Calculated properties

[r2SCAN+D3(BJ)-ATM] tetragonal double perovskite Sr2CdWO6, under 6 GPa pressure: mean atomic volume = 13 A^3/atom
[PET-OMat-S (machine-learned potential)] Mo4Ag (space group #87): mean atomic volume = 16 A^3/atom
[r2SCAN+D3(BJ)] BePbSb2 (space group #122): mean atomic volume = 29 A^3/atom
[HISS] wolframite-type scandium orthoniobate, uniaxial [001] strain of +2%: mean atomic volume = 12 A^3/atom
[HISS] vanadium tetraphosphide (space group #15), -2.4% isotropic strain within the (100) plane: mean atomic volume = 15 A^3/atom
[DFT (PBEsol)] Ba3CaBe2N4 (space group #38): mean atomic volume = 19 A^3/atom
[DFT (r2SCAN)] wurtzite gallium mononitride: mean atomic volume = 11 A^3/atom [lab value: volume 11.52 Å³/atom (diffraction)]
[WC] Hf2GaSi3 (space group #166): mean atomic volume = 16 A^3/atom